{"formula": "Zn2Mg3", "sg": "P-3m1, No. 164", "xc": "PBEsol", "lowest optical phonon at the zone centre (negative if imaginary) [cm⁻¹]": 109.3, "resistivity from phonons at 300 K (in the basal plane) [μΩ cm]": 7.688, "resistivity from phonons at 300 K (along c) [μΩ cm]": 11.43, "electron-phonon coupling constant λ": 0.237, "electrons' mean free path at 300 K [nm]": 20.49}
{"formula": "TiSe3", "sg": "P21/m, No. 11", "case": "shear strain of +2.4% between the [010] and [100] directions", "xc": "r2SCAN+D3(BJ)", "lowest optical phonon at the zone centre (negative if imaginary) [cm⁻¹]": 47.28}
{"formula": "γ-Ge3N4", "sg": "Fd-3m, No. 227", "case": "[111] axis strained by +3%, remaining dimensions unchanged", "xc": "PBEsol", "lowest optical phonon at the zone centre (negative if imaginary) [cm⁻¹]": 139.2, "mean electronic relative permittivity": 7.260, "long-wavelength refractive index (mean over directions)": 2.694, "birefringence (extraordinary less ordinary index)": 0.057, "observed": "unstrained Ge3N4 (Fd-3m): refractive index 2.4 (Brillouin scattering combined with laser ultrasonics)"}
{"formula": "In5P4Sb", "sg": "Cm, No. 8", "case": "uniaxial strain ε = +2% along [100]", "xc": "r²SCAN", "lowest optical phonon at the zone centre (negative if imaginary) [cm⁻¹]": 44.67}
{"formula": "In3Al3P5As", "sg": "Cm", "case": "on the lattice of In3Al3P5Sb", "xc": "PET-OMat-S (machine-learned potential)", "lowest optical phonon at the zone centre (negative if imaginary) [cm⁻¹]": 59.50}
{"formula": "Ni2BaP2", "sg": "I4/mmm, No. 139", "case": "at a pressure of 3 GPa", "xc": "CHGNet 0.3.0 (machine-learned potential)", "lowest optical phonon at the zone centre (negative if imaginary) [cm⁻¹]": 90.23}
{"formula": "Co2B", "sg": "I4/mcm, No. 140", "case": "biaxial ε∥ = -0.8%, (001) plane", "xc": "MACE-MPA-0 (machine-learned potential)", "lowest optical phonon at the zone centre (negative if imaginary) [cm⁻¹]": 142.4}
{"formula": "beta-GaS", "sg": "P63/mmc", "case": "+2.4% shear strain between [1-100] and [0001]", "xc": "PET-MAD-S 1.6+D3(BJ) (machine-learned potential)", "lowest optical phonon at the zone centre (negative if imaginary) [cm⁻¹]": 16.95}
{"formula": "RhNb3", "sg": "Pm-3n, No. 223", "xc": "PET-MAD-S 1.6 (machine-learned potential)", "lowest optical phonon at the zone centre (negative if imaginary) [cm⁻¹]": 118.6}
{"formula": "Pd2PtSn", "sg": "P4/mmm", "case": "-1.5% biaxial strain in the (001) plane", "xc": "vdW-DF2", "lowest optical phonon at the zone centre (negative if imaginary) [cm⁻¹]": 66.70}
{"formula": "AlNiAgMg", "sg": "F-43m, No. 216", "xc": "PBEsol", "lowest optical phonon at the zone centre (negative if imaginary) [cm⁻¹]": 116.5, "electron-phonon coupling constant λ": 0.286, "electrons' mean free path at 300 K [nm]": 15.88}
{"formula": "VCaO2", "sg": "R-3m, No. 166", "xc": "r²SCAN", "remark": "not the ground state", "lowest optical phonon at the zone centre (negative if imaginary) [cm⁻¹]": 210.9}
{"formula": "HfLa4", "sg": "R-3m, No. 166", "case": "at a pressure of 2 GPa", "xc": "r²SCAN", "lowest optical phonon at the zone centre (negative if imaginary) [cm⁻¹]": 15.79}
{"formula": "AlNi2", "sg": "I4/mcm, No. 140", "case": "at a pressure of 8 GPa", "xc": "CHGNet 0.3.0 (machine-learned potential)", "lowest optical phonon at the zone centre (negative if imaginary) [cm⁻¹]": -142.3}
{"formula": "cubic AlPt3", "case": "uniaxial strain ε = -0.75% along [111]", "xc": "MACE-MPA-0 (machine-learned potential)", "lowest optical phonon at the zone centre (negative if imaginary) [cm⁻¹]": 92.98}
{"formula": "AlAuPt2", "sg": "P4/mmm, No. 123", "case": "same cell size and shape as Pt2CuAl", "xc": "HSE06", "lowest optical phonon at the zone centre (negative if imaginary) [cm⁻¹]": 98.37}